Calculated properties

orthorhombic Cd$_3$HgTe$_4$ in Fmm2, -0.75% axial strain in the [110] direction
functional: HSE06
electron band mass: 0.08 m_0

In2PbCl2Br2 in C2/m, +2.4% biaxial strain in the (001) plane, other dimensions held
functional: LDA
electron band mass: 0.60 m_0

monoclinic LiSb$_3$O$_8$ in C2/m
functional: r2SCAN
electron band mass: 0.37 m_0

rhombohedral SrPbCl$_6$ in R$\bar{3}$m, in the SrPtCl$_6$ lattice
functional: mTASK
electron band mass: 0.21 m_0

triclinic C$_{12}$H$_{18}$P$_2$O$_5$ in P1, external pressure of 1.5 GPa
functional: r2SCAN+D3(BJ)
electron band mass: 2.05 m_0

orthorhombic Li$_2$CdGeSe$_2$Te$_2$ in Fmm2
functional: LDA
remark: doubtful
electron band mass: 0.13 m_0

InGaZnO4 in R3m, +3% biaxial strain in the (11-20) plane, other dimensions held
functional: r2SCAN+D4
electron band mass: 0.20 m_0
lab value: unstrained InGaZnO4 (R-3m): electron mass 0.2 m_e (Seebeck coefficient against carrier density)

tetragonal Li$_2$CP$_2$ in I4/mmm
functional: PBEsol
remark: doubtful
electron band mass: 0.31 m_0

Cs5AuO2Te in P4/mmm, +1.5% uniaxial strain along [001], other dimensions held
functional: revTPSS
remark: doubtful
electron band mass: 0.58 m_0

trigonal SnCdSe$_2$ in P3m1
functional: r2SCAN
electron band mass: 0.91 m_0

orthorhombic IrAsTe in Pca2$_1$
functional: mBJ
electron band mass: 0.84 m_0

β-PbO, -1.6% axial strain in the [001] direction
functional: r2SCAN+D3(BJ)
electron band mass: 0.35 m_0

MgAg2SiTe4 in No. 82
functional: PBEsol
electron band mass: 0.10 m_0

orthorhombic CdAlF$_5$ in Immm
functional: r2SCAN
electron band mass: 0.57 m_0

rhombohedral AuRhO$_2$ in R$\bar{3}$m, +1.8% [1$\bar{1}$00]/[0001] shear strain
functional: PBEsol
remark: doubtful
electron band mass: 0.52 m_0

PF3 in Ama2, at 4 GPa
functional: HSE06+D3
remark: doubtful
electron band mass: 2.25 m_0